Computed values

Calculations on hexagonal Al4B4N4SbAs3 (P-6m2, hexagonal) with PBE+D3(BJ) yield a V/N of 15.8 Å3/atom.

Calculations on CsCl-type CdSr with GGA-PBEsol yield a V/N of 31.5 Å3/atom. Experimentally, it has a volume of 32.07 Å³/atom (diffraction).

Calculations on monoclinic SbGa2AlP4 (C2, monoclinic) with r²SCAN yield a V/N of 21.4 Å3/atom.

With PET-OMat-S (machine-learned potential), we obtain for monoclinic HfGeSn4N8 (Pm, monoclinic) a V/N of 16.3 Å3/atom.

With PBE+D3(BJ), we obtain for rhombohedral BiSbSe2Te (R3m, rhombohedral) a V/N of 28.9 Å3/atom.

Calculations on monoclinic TiO with SevenNet-0 (machine-learned potential) yield a V/N of 10.8 Å3/atom. Experiment gives it a volume of 10.80 Å³/atom (diffraction).

Calculations on hexagonal Ru3LaGe2 (P6/mmm, hexagonal) with LDA yield a V/N of 16.9 Å3/atom.

With GGA-PBE, we obtain for MgZnO2 (P3m1) a V/N of 12.3 Å3/atom.

Calculations on chalcopyrite SnCdP2 with r²SCAN yield a V/N of 25.5 Å3/atom.

With PET-OMat-S (machine-learned potential), we obtain for rhombohedral AlGaO3 (R3c, rhombohedral) a V/N of 9.4 Å3/atom.

Calculations on ZnSiP2 (P3m1) with MACE-MPA-0 (machine-learned potential) yield a V/N of 19.7 Å3/atom.

Calculations on orthorhombic ZrHfSi2 (Pmc2_1, orthorhombic) with PET-OMat-S (machine-learned potential) yield a V/N of 17.4 Å3/atom.